Simulation summary

Crystal & Symmetry & System & Functional & Remark & Result & experiment \\
\hline
NbSn$_{4}$S$_{8}$Se$_{2}$ & P-3m1, trigonal & bromine substituting for selenium (Br$_\text{Se}$), substitution level 1/6 & rVV10 & - & D(E) averaged from about 0.4 eV below to about 0.4 eV above E$_{F}$ 0.281 states/eV per atom & - \\
IrCo$_{2}$Ni$_{2}$Al$_{5}$ & P4mm, tetragonal & neutral antisite cobalt on the iridium sublattice (Co$_\text{Ir}$), 40 atoms per supercell & r²SCAN & - & D(E) averaged from about 0.4 eV below to about 0.4 eV above E$_{F}$ 0.342 states/eV per atom; spin polarization ratio near the Fermi energy 20.12 %; M$_{tot}$ per cell 6.123 Bohr magnetons; largest atomic spin magnetic moment 0.825 Bohr magnetons & - \\
TaPt$_{6}$Al & P4/mmm, tetragonal & - & optB86b-vdW & - & D(E) averaged from about 0.4 eV below to about 0.4 eV above E$_{F}$ 0.311 states/eV per atom & - \\
V5Ru6Zn & Cmmm & - & r²SCAN & - & D(E) averaged from about 0.4 eV below to about 0.4 eV above E$_{F}$ 1.019 states/eV per atom & - \\
WMoS2Te2 & Pm & sheet, 1 layer & r²SCAN+rVV10 & - & electron affinity 3.78 eV & - \\
Nb$_{2}$In & I4/mmm, tetragonal & neutral antisite indium on the niobium sublattice (In$_\text{Nb}$), 27 atoms per supercell & r²SCAN & doubtful: the result may have an error that comes from the set-up or the analysis & mean outward relaxation of the nearest neighbours around the defect 0.018 Å & - \\
Ge5Si & C2/m & - & GGA-PBEsol & without LO-TO splitting & maximum zone-center phonon frequency (no LO-TO splitting) 388 cm-1 & - \\
MgCd$_{3}$Se$_{3}$Te & P3m1, trigonal & (11-20) face, film thickness 8.7 Å & HISS & - & calculated E$_{g}$ 2.72 eV & - \\
KLaTi$_{2}$O$_{6}$ & P4/mmm, tetragonal & nitrogen substituting for oxygen (N$_\text{O}$) (site 2 of 3), 8.33% N-doped & r²SCAN & - & unit cell dimension a 3.910 Å; lattice parameter c 7.895 Å; avg. dopant–NN distance (2 neighbors) 2.037 Å; relative variation of the volume per atom 0.932 % & - \\
diniobium carbide & P-3m1, trigonal & - & r²SCAN-L & - & D(E) averaged from about 0.4 eV below to about 0.4 eV above E$_{F}$ 0.490 states/eV per atom & - \\
Sr4Ta3NbO14 & Amm2 & - & GGA-PBEsol & - & effective mass of electrons 0.64 m_0 & - \\
ZrAuAl$_{2}$ & Cmcm, orthorhombic & (001) face, film thickness 13.4 Å & GGA-PBEsol & - & D(E) averaged from about 0.2 eV below to about 0.2 eV above E$_{F}$ 0.691 states/eV per atom & - \\
Ru$_{5}$Pt$_{3}$ & Cmm2, orthorhombic & - & r²SCAN & - & D(E) averaged from about 0.4 eV below to about 0.4 eV above E$_{F}$ 1.170 states/eV per atom & - \\
Ag8In2Ga & C2/m & - & MACE-MPA-0 (machine-learned potential) & - & volume 18.6 Å3/atom & - \\
chalcopyrite cadmium germanium phosphide & - & - & SevenNet-0 (machine-learned potential) & - & second-order elastic constant C$_{44}$ 25.38 GPa; VRH Poisson's ratio 0.348; longitudinal wave velocity of the polycrystalline aggregate 4.470 km/s; v$_{t}$ (polycrystal) 2.156 km/s; elastic Debye temperature θ$_{D}$ 253.0 K & Debye temperature = 340 K \\
Ti$_{5}$C$_{3}$P$_{2}$ & R-3m, rhombohedral & oxygen substituting for carbon (O$_\text{C}$) (site 1 of 2), substitution level 1/12 & r²SCAN & - & unit cell dimension a 3.170 Å; lattice parameter c 41.55 Å; avg. dopant–NN distance (6 neighbors) 2.198 Å; relative variation of the volume per atom -0.323 % & - \\